Simulation summary

* Fe2Ni2SiP (space group P21/m), no spin: DFT (r2SCAN) formation energy -0.21 eV/atom
* Er₂Ir₃PtSi₄ (space group P4̄m2, #115): DFT-PBE (remark: 4f moments left out) net magnetic moment 0.00 μB/atom
* epsilon-VO(PO4) (space group Cc): DFT (r2SCAN) density 3.29 g/cm³, energy above competing phases -72 meV/atom, cohesive energy 5.61 eV/atom
* BaMgAsF (space group P4/nmm): hybrid DFT (HSE06) formation energy -2.22 eV/atom
* Tl10SeI8 (space group P1): DFT-PBE density 5.91 g/cm³, energy above competing phases 30 meV/atom, cohesive energy 2.35 eV/atom
* NbV3O6 (space group R3): r²SCAN+U net magnetic moment 0.20 μB/atom
* RbMn4SbTe3 (space group Cmcm): r²SCAN+rVV10 net magnetic moment 0.00 μB/atom
* RbNaSrBr4 (space group Imma): DFT (r2SCAN) formation energy -2.07 eV/atom
* AlSbO₃ (space group R3̄, #148): DFT-PBE calculated band gap 3.41 eV
* Co2FeO4 (space group R-3m): DFT (r2SCAN) largest atomic moment 3.51 μB, magnetisation 0.00 T, size of the spin polarisation at Fermi level 100 %, lead of parallel spins over the best other order -70 meV per magnetic atom; vs measured: Co2FeO4 (spinel, Fd-3m): saturation moment per atom 0.143 μB
* tetragonal perovskite NaTaO₃: DFT (r2SCAN) net magnetic moment 0.00 μB/atom
* Li₅TmOs₂Al₂ (space group R3̄m, #166): DFT-PBE (remark: 4f moments left out) net magnetic moment 0.00 μB/atom
* ZrB (space group Pnma, #62): DFT-PBE bulk modulus 171 GPa
* CsKVF₇ (space group Pmmn, #59): r²SCAN+U (remark: the crystal is unstable) energy to give off F2 1.77 eV per molecule
* MnScTiO4 (space group C2/m): r²SCAN+U formation energy -3.12 eV/atom
* NaPbSbTe₃ (space group Cc, #9): r²SCAN+rVV10 net magnetic moment 0.00 μB/atom
* Rb₂KInF₆ (space group R3, #146): DFT (r2SCAN) formation energy -2.97 eV/atom
* Cs₂NaMoF₆ (space group Fm3̄m, #225), gap: HSE06, wavelength: 589, thickness: 500: r²SCAN with independent particles and HSE06's gap, at long wavelengths long-wave refractive index by independent particles 1.55, long-wave birefringence by independent particles 0.000
* NaCu₄Se₃ (space group R3̄m, #166): DFT (r2SCAN) volume 18.1 Å³/atom
* Fe₉Ge₃O₁₆ (space group R3m, #160): DFT (r2SCAN) volume 10.4 Å³/atom
* Ni₈FeS₈ (space group Fm3̄m, #225): DFT (r2SCAN) volume 14.7 Å³/atom
* LiCa₂Mg (space group Pm3̄m, #221): DFT (r2SCAN) net magnetic moment 0.00 μB/atom
* Li2Co3 (space group P4/nmm): DFT-PBEsol volume 12.4 Å³/atom
* Fe₂ReN₃ (space group P6̄m2, #187): DFT (r2SCAN) density 9.88 g/cm³, cohesive energy 5.18 eV/atom, states at Fermi level 0.302 per eV per atom
* YGa2 (space group P6/mmm): DFT (r2SCAN) density 6.07 g/cm³, cohesive energy 4.04 eV/atom, states at Fermi level 0.36 per eV per atom
* Cd2AlPN4 (space group I-4): DD-RSH-CAM with spin-orbit coupling calculated excess of the least direct gap over the band gap by DD-RSH-CAM 0.88 eV
* Na₂Fe₂MoO₅ (space group P1̄, #2): r²SCAN+U net magnetic moment 0.00 μB/atom
* SrMnO3 (space group Pm-3m): DFT (r2SCAN) density 5.81 g/cm³, energy above competing phases 38 meV/atom, cohesive energy 5.30 eV/atom
* Eu₃BiO₆ (space group R3, #146): the Hubbard-I limit (on PBEsol, with multiplets scaled to measurement) valence of the lanthanide in the Hubbard-I limit 3, charge-transfer energy from the filled bands to the 4f shell 2.9 eV
* TiCl₃ (space group C2/m, #12): r²SCAN+U+rVV10 density 2.66 g/cm³; vs measured: TiCl3 (α, R-3): density 2.66 g/cm³ (293 K, pycnometry)
* calcite-type VBO₃: hybrid DFT (HSE06) calculated band gap 2.81 eV
* IrSeI (space group P2₁3, #198): optB86b-vdW density 10.10 g/cm³, energy above competing phases 324 meV/atom, states at Fermi level 0.63 per eV per atom